When InGa3TeSe3 in P3m1 is calculated with PBE+D3(BJ), the cell length a is 3.920 Å and the cell parameter along the c axis is 16.21 Å. We ran PBE+D3(BJ) on S-site Cl (site 1 of 5) in Sn₃S₅Se in P3m1, No. 156 (1 in 20) and found that its cell length a is 3.707 Å, its cell parameter along the c axis is 17.65 Å, its average of the 3 shortest interatomic distances from the doping site is 2.758 Å and its relative variation of the volume per atom is 0.761 %. When antifluorite potassium telluride is calculated with DFT (r2SCAN), the cell length a is 8.186 Å, the density is 2.492 g/cm^3, the average nearest-neighbor distance is 3.544 Å and the minimum atomic pair distance r_min is 3.544 Å. Experimentally, it has a = 8.233 Å (diffraction) and a density of 2.52 g/cm³ (fluorite, pycnometric). We ran DFT-PBEsol on WMoC in P3m1, No. 156 and found that its cell length a is 3.032 Å, its cell parameter along the c axis is 4.635 Å, its density is 13.13 g/cm^3, its average nearest-neighbor distance is 2.105 Å and its minimum atomic pair distance r_min is 2.104 Å. We ran DFT (r2SCAN) on Se-site Sb in cadmoselite (cadmium selenide) (12.5% Sb) and found that its cell length a is 4.338 Å, its cell parameter along the c axis is 7.255 Å, its average of the 4 shortest interatomic distances from the doping site is 2.761 Å and its relative variation of the volume per atom is 2.151 %. We ran DFT-PBEsol on Ag substituting for Pt in Li2PtH4 in I4/mmm (1 in 4) and found that its cell length a is 4.769 Å, its cell parameter along the c axis is 5.687 Å, its average of the 4 shortest interatomic distances from the doping site is 1.689 Å and its relative variation of the volume per atom is -0.112 %. We ran DFT-PBE on N-site C (next to 6 W) in TaW₂Mo₂N₅ in P6̄m2, No. 187 (20% C) and found that its cell length a is 2.902 Å, its cell parameter along the c axis is 14.30 Å, its average of the 6 shortest interatomic distances from the doping site is 2.193 Å and its relative variation of the volume per atom is 0.241 %. When In₃NAsSb in P1, No. 1 is calculated with DFT-PBE, the cell length a is 4.156 Å, the b-axis length is 5.936 Å, the cell parameter along the c axis is 7.307 Å, the density is 5.879 g/cm^3, the average nearest-neighbor distance is 2.398 Å and the average distance between N and its 4 nearest neighbours is 2.267 Å. We ran DFT-PBE on SrMg₂Bi₂ in P3̄m1, No. 164 and found that its cell length a is 4.851 Å, its cell parameter along the c axis is 8.022 Å, its density is 5.630 g/cm^3, its average nearest-neighbor distance is 3.065 Å and its minimum atomic pair distance r_min is 2.966 Å. When a (110) film of AuIn (about 8 Å thick) is calculated with DFT-PBEsol, the cell length a is 2.922 Å, the b-axis length is 5.220 Å, the average nearest-neighbor distance is 2.922 Å and the distance between the outermost atomic planes is 5.243 Å. We ran DFT-PBE on In₅Al₂P₆As in Imm2, No. 44 and found that its cell length a is 4.137 Å, its b-axis length is 4.145 Å and its cell parameter along the c axis is 41.01 Å. When TeS2 in C2 is calculated with PBE+D3(BJ) (remark: doubtful), the cell length a is 7.480 Å. When a (001) thin film of CuAuSn (about 13 Å thick ({001} on the underlying tetragonal axes)) is calculated with DFT-PBEsol, the cell length a is 4.079 Å, the average nearest-neighbor distance is 2.703 Å and the distance between the outermost atomic planes is 10.46 Å. When In₂Ga₄N₃As₃ in Cm, No. 8 is calculated with DFT (r2SCAN), the cell length a is 12.85 Å, the b-axis length is 3.698 Å, the cell parameter along the c axis is 9.633 Å and the lattice angle β of the conventional cell is 109.2 deg. When Mg-site In in ordered Mg₀.₅Zn₀.₅O in P4̄m2, No. 115 (1 in 8) is calculated with DFT-PBE, the cell length a is 3.313 Å, the cell parameter along the c axis is 4.595 Å, the average of the 4 shortest interatomic distances from the doping site is 2.124 Å and the relative variation of the volume per atom is 2.811 %. We ran DFT-PBE on Zr-site Sb in BaZrO₃ (barium zirconate) in I4/mcm, No. 140 (1 in 6) and found that its cell length a is 5.978 Å, its cell parameter along the c axis is 8.496 Å, its average of the 6 shortest interatomic distances from the doping site is 2.160 Å and its relative variation of the volume per atom is 0.623 %. We ran DFT-PBEsol on HfOS (hafnium oxysulfide) in P2₁3, No. 198 and found that its cell length a is 5.629 Å, its density is 8.435 g/cm^3, its average nearest-neighbor distance is 2.224 Å and its minimum atomic pair distance r_min is 2.056 Å. Measurements on HfOS (P213) find a = 5.682 Å (single crystal, X-ray diffraction). When N-site O (next to 6 Sc) in Sc₂InN₃ in P3̄m1, No. 164 (1 in 12) is calculated with DFT-PBEsol, the cell length a is 3.211 Å, the cell parameter along the c axis is 7.787 Å, the average of the 6 shortest interatomic distances from the doping site is 2.286 Å and the relative variation of the volume per atom is -0.203 %. When Ru-site Mn in RuRhAl₂ in P4/mmm, No. 123 (12.5% Mn) is calculated with DFT-PBEsol, the cell length a is 2.973 Å, the cell parameter along the c axis is 5.945 Å, the average of the 8 shortest interatomic distances from the doping site is 2.610 Å and the relative variation of the volume per atom is 0.004 %. We ran DFT-PBE on Si-site Al in sinoite (disilicon dinitride oxide) (1 in 12) and found that its cell length a is 9.036 Å, its b-axis length is 5.573 Å, its cell parameter along the c axis is 4.936 Å, its average of the 4 shortest interatomic distances from the doping site is 1.824 Å and its relative variation of the volume per atom is 2.075 %. We ran DFT (r2SCAN) on Zn substituting for Si in Cr3Si in Pm-3n (12.5% Zn) and found that its cell length a is 4.478 Å, its average of the 12 shortest interatomic distances from the doping site is 2.524 Å and its relative variation of the volume per atom is 0.406 %. When Rb-site Ag in ordered Cs₀.₇₅Rb₀.₂₅F in Pm3̄m, No. 221 (1 in 4) is calculated with DFT-PBEsol, the cell length a is 5.879 Å, the average of the 6 shortest interatomic distances from the doping site is 2.842 Å and the relative variation of the volume per atom is -0.270 %. We ran DFT (r2SCAN) on Se-site Sb (site 1 of 3) in Zn₆S₂Se₃Te in P3m1, No. 156 (1 in 9) and found that its cell length a is 3.996 Å, its cell parameter along the c axis is 19.83 Å, its average of the 4 shortest interatomic distances from the doping site is 2.553 Å and its relative variation of the volume per atom is 1.203 %. We ran DFT-PBEsol on MoRu in P-6m2 (under +1.2% of biaxial strain in the (0001) plane) and found that its cell length a is 2.772 Å and its cell parameter along the c axis is 4.367 Å.